Computed values

| compound | space group | system | method | calculated bandgap [eV] | observed |
|---|---|---|---|---|---|
| Al3P2As | P3m1, no. 156 | under uniaxial strain of -3.6% in the [0001] direction, other dimensions fixed | GW (G0W0@LDA) | 1.9 | - |
| wurtzite MgS | P63mc | - | DFT (LDA) | 3.2 | - |
| LaOF | R-3m | on the lattice of YOF | DFT (LDA) | 4.3 | - |
| TiZrSr2O6 | Fm-3m, no. 225 | with the lattice vectors of Ba2ZrTiO6 | hybrid DFT (HSE06) | 3.9 | - |
| cubic TiSrO3 | Pm-3m, no. 221 | +2.25% axial strain in the [111] direction | hybrid DFT (HSE06) | 3.1 | unstrained TiSrO3 (cubic perovskite, Pm-3m): band gap = 3.25 eV |
| PbScPBr2 | P-6m2, no. 187 | - | rVV10 | 1.0 | - |
| TiZr2SiO8 | Cmmm, no. 65 | - | DFT (r2SCAN) | 2.0 | - |
| wurtzite InAs | P6_3mc, no. 186 | - | hybrid DFT (HSE06) | 0.5 | InAs (wurtzite, P63mc): band gap = 0.44 eV (nanostructure, 300 K, polarized photocurrent spectroscopy) |
| Ge5Si | P3m1, no. 156 | under biaxial strain of +2.25% in the (11-20) plane | DFT (LDA) | 0.0 | - |
| Hf3Zr2CN4 | Immm | +3.6% biaxial strain in the (001) plane | DFT-PBEsol | 0.0 | - |
| Ga2AlN3 | Cc, no. 9 | under uniaxial strain of -1.5% in the [100] direction, other dimensions fixed | PBE0@PBE | 4.5 | Ga2AlN3 (alloy, P63mc): band gap = 4.09 eV (film, photoluminescence peak) |
| Al2Ga3InAs6 | P3m1, no. 156 | - | DFT-PBEsol | 0.3 | - |
| Pt7Cu | Fm-3m, no. 225 | under uniaxial strain of +1% in the [110] direction, other dimensions fixed | DFT-PBEsol | 0.0 | - |
| Ca2SbPO6 | Fm-3m | at 12 GPa | HSE06@PBE | 2.9 | - |
| ZnSbBiSe | P4/nmm, no. 129 | at a pressure of 3 GPa | DFT-PBEsol | 0.0 | - |
| 6H-SiC | P6_3mc, no. 186 | P63mc (form 1) before relaxation | GW (G0W0@PBE) | 2.9 | band gap = 3.05 eV (6H, approximate) |
| GeSnS2Se2 | - | free-standing 2D crystal, biaxial strain ε∥ = +1.2% | PBE+D3(BJ) | 0.3 | - |
| Ge3Si | P3m1 | - | hybrid DFT (HSE06) | 0.7 | - |
| TiSiO4 | Cmmm | on the lattice of SiGeO4 | hybrid DFT (HSE06) | 2.7 | - |
| zinc-blende CdS | F-43m, no. 216 | under biaxial strain of -1% in the (001) plane | DFT-PBEsol | 1.0 | unstrained CdS (sphalerite, F-43m): band gap = 2.4 eV |
| ReGe2 | C2/m, no. 12 | - | DFT-PBEsol | 0.0 | - |
| Al3Ga4P7 | R3m, no. 160 | 14% unlike-species pairs, R3m ordering | LAK | 2.2 | - |
| PdNi3Mn4 | Im-3m, no. 229 | at a pressure of 8 GPa | DFT-PBE | 0.0 | - |
| ReTaS2Te2 | Imm2, no. 44 | under biaxial strain of -1.5% in the (010) plane | DFT (r2SCAN) | 0.0 | - |
| CdCaS2O8 | Amm2, no. 38 | +2.4% axial strain in the [100] direction | GLLB-SC | 6.3 | - |
| TiO2 | P4_2/nmc, no. 137 | with the lattice vectors of ZrO2 | hybrid DFT (HSE06) | 3.1 | unstrained TiO2 (phase not stated): band gap = 3.05 eV (above 800 K) |
| Hf2TiWSi8 | C222 | +2.25% shear strain between [001] and [100] | DFT-PBE | 0.0 | - |
| alpha-quartz SiO2 | P3221 | - | HSE03 | 7.2 | band gap = 8.9 eV (α-quartz) |
| WTaS4 | - | free-standing 2D crystal, biaxial strain ε∥ = +2.4% | DFT-PBE | 0.0 | - |
| Pb3CdTe4 | Pm-3m, no. 221 | (001) biaxial strain, ε∥ = +2.4%, ε⊥ = 0 | DFT (r2SCAN) | 0.0 | - |
| CdBaPF | P4/nmm, no. 129 | - | GW (G0W0@PBE) | 1.9 | - |
| SnTiSr2O6 | I4/m, no. 87 | - | DFT-PBEsol | 2.8 | - |